Simulation summary

Formula & Symmetry & Case & expt. & Functional & Remark & Result \\
\hline
B8P3As2Sb3 & P3m1 & - & - & PET-MAD-S 1.6 (machine-learned potential) & - & incompressibility 135 GPa \\
K2Hg2PSb & P-6m2 & - & - & GGA-PBEsol & without LO-TO splitting & highest optical phonon frequency at Γ 180 cm^-1 \\
Ga$_8$Te$_4$Se$_3$S & P3m1 & - & - & r²SCAN+D3(BJ) & - & a 3.901 angstrom; c lattice constant 32.70 angstrom; crystal density 5.152 g/cm³; avg. NN distance r$_{NN}$ 2.488 angstrom \\
Pb5CdTe6 & C2/m & +4.5% uniaxial strain along [010] & - & GGA-PBE & without LO-TO splitting & highest optical phonon frequency at Γ 111 cm^-1 \\
TaLiO$_3$ & Cmcm & (100) biaxial strain, ε = -3% & - & GGA-PBEsol & - & strain energy per atom 17.33 meV atom⁻¹; average in-plane stress (tensile positive) -6.809 GPa \\
CrNbHfN$_3$ & P3m1 & uniaxial [0001] strain of +2% & - & AM05 & - & mean density of states in a window of roughly ±0.2 eV centred on E$_F$ 0.356 states/eV per atom; spin polarization near the Fermi level -6.66 %; maximum spin magnetic moment on a single atom 2.261 μ_B \\
Cu$_4$NiCo$_3$ & C2 & (100) biaxial strain, ε = -1% & - & GGA-PBEsol & - & a 4.989 angstrom; b-axis length 9.797 angstrom; c lattice constant 4.266 angstrom; crystal density 9.500 g/cm³; avg. NN distance r$_{NN}$ 2.432 angstrom; shortest Ni nearest-neighbour distance 2.416 angstrom \\
Al$_5$As$_2$Sb$_3$ & I-4m2 & - & - & GGA-PBEsol & - & frequency of the lowest Γ-point optical mode (negative values denote imaginary frequencies) 52.70 cm^-1 \\
SnMg$_2$GeO$_6$ & R3 & - & - & rigid-ion Morse (force field) & - & isotropic shear modulus μ (Hill approximation) 78.97 GPa; Hill-averaged Young's modulus 204.3 GPa; C$_{11}$ 328.5 GPa; C$_{12}$ 130.3 GPa; C$_{13}$ 85.14 GPa; C$_{33}$ 251.3 GPa \\
TiHf$_3$O$_8$ & Pmm2 & - & - & SevenNet-0 (machine-learned potential) & - & V/N 12 A^3/atom \\
PbGe & F-43m & - & - & DFT-LDA & - & mean density of states in a window of roughly ±0.2 eV centred on E$_F$ 0.163 states/eV per atom; mean magnitude of the group velocity on the Fermi surface 8.239 10⁵ m/s \\
TiSnPb$_2$O$_6$ & Pmm2 & cell parameters taken from Ba$_2$SnTiO$_6$ & - & GGA-PBE & - & frequency of the lowest Γ-point optical mode (negative values denote imaginary frequencies) -116.2 cm^-1 \\
AlHf$_4$N$_3$ & P6$_3$/mmc & - & - & GGA-PBEsol & - & mean density of states in a window of roughly ±0.4 eV centred on E$_F$ 0.221 states/eV per atom \\
rock salt LiCl & - & (110) biaxial strain, ε = +2.4% & unstrained LiCl (Fm-3m): volume 17.00 Å³/atom (diffraction) & PET-OMAD-S (machine-learned potential) & - & V/N 17 A^3/atom \\
cubic SrTiO3 & Pm-3m & +1% biaxial strain in the (001) plane & - & r²SCAN & doubtful & hole effective mass (harmonic mean over directions) 1.205 m0 \\
VTiW$_2$O$_8$ & Pmmm & (001) biaxial strain, ε = -3% & - & GGA-PBE & doubtful & V/N 10 A^3/atom \\
Pb$_2$CdMgO$_4$ & P4mm & - & - & HSE06@PBE & - & computed minimum direct band gap 2.341 eV \\
SnMo$_3$S$_8$ & Pmm2 & - & - & GFN1-xTB (tight binding) & doubtful: it relaxed to a cell whose proportions differ from the given one's by over 8% & mean density of states in a window of roughly ±0.4 eV centred on E$_F$ 0.182 states/eV per atom; isotropic shear modulus μ (Hill approximation) 20.82 GPa; Hill-averaged Young's modulus 55.10 GPa \\
Hg4CdTe5 & Imm2 & - & - & MACE-MPA-0+D3(BJ) (machine-learned potential) & - & V/N 35 A^3/atom \\
Nb$_4$Cr$_2$Si$_5$ & Ibam & - & - & GGA-PBE & - & V/N 14 A^3/atom \\
Hf$_2$SrPbO$_6$ & Amm2 & - & - & DFT-LDA & without LO-TO splitting & highest optical phonon frequency at Γ 800 cm^-1 \\
NbTaN & P4/nmm & uniaxial [110] strain of -0.8% & - & GGA-PBEsol & - & mean density of states in a window of roughly ±0.2 eV centred on E$_F$ 0.556 states/eV per atom; strain energy per atom 1.050 meV atom⁻¹; uniaxial normal stress (compression negative) -3.188 GPa \\
zinc blende BiGa & F-43m & - & - & DFT-LDA & - & mean density of states in a window of roughly ±0.2 eV centred on E$_F$ 0.105 states/eV per atom \\
MoVO$_5$ & P4/n & (001) biaxial strain, ε = -2.4% & unstrained MoVO5 (P4/n): ordered moment 0.41 μB (for V, 2 K, neutron powder diffraction) & DFT-LDA & - & mean density of states in a window of roughly ±0.4 eV centred on E$_F$ 0.258 states/eV per atom; spin polarization near the Fermi level 15.36 %; maximum spin magnetic moment on a single atom 0.318 μ_B \\
β-Sn-type InSb & - & (001) biaxial strain, ε = +1.6% & unstrained InSb (F-43m): volume 33.85 Å³/atom (diffraction) & PBE+D3(BJ) & - & V/N 28 A^3/atom \\
PdCdO$_2$ & P4/mmm & - & - & GGA-PBEsol & - & C$_{13}$ 82.43 GPa; C$_{33}$ 150.8 GPa; C$_{44}$ 10.37 GPa; Poisson's ratio (Voigt–Reuss–Hill average) 0.402 \\
AlMnLa$_2$O$_6$ & P4/mmm & - & - & MS2 & doubtful: the run may have ended in a false, metastable or unconverged electronic or spin state & computed bandgap energy 0.0 eV \\
Ti$_3$SeS$_2$ & P-6m2 & under uniaxial strain of +1% in the [0001] direction, other dimensions fixed & - & GGA-PBE & - & strain energy per atom 1.239 meV atom⁻¹; uniaxial normal stress (compression negative) 2.880 GPa \\
HfZrN$_2$ & P4/mmm & - & - & r²SCAN & doubtful: it includes the strain energy of another functional's geometry & E$_{form}$ -2.0 eV per atom \\
LiNbNCl & P-6m2 & at 12 GPa & - & GGA-PBEsol & - & mean density of states in a window of roughly ±0.2 eV centred on E$_F$ 0.496 states/eV per atom \\
ZrSi$_5$N$_8$ & I-4 & - & - & PET-OMat-S (machine-learned potential) & doubtful: the cell is unstable against strain in DFT & isotropic shear modulus μ (Hill approximation) 77.20 GPa; Hill-averaged Young's modulus 207.2 GPa; C$_{11}$ 277.5 GPa; C$_{12}$ 232.8 GPa; C$_{13}$ 171.5 GPa; C$_{33}$ 271.3 GPa \\
Cd2SSe & - & sheet & - & GGA-PBE & - & electron affinity 4.4 eV \\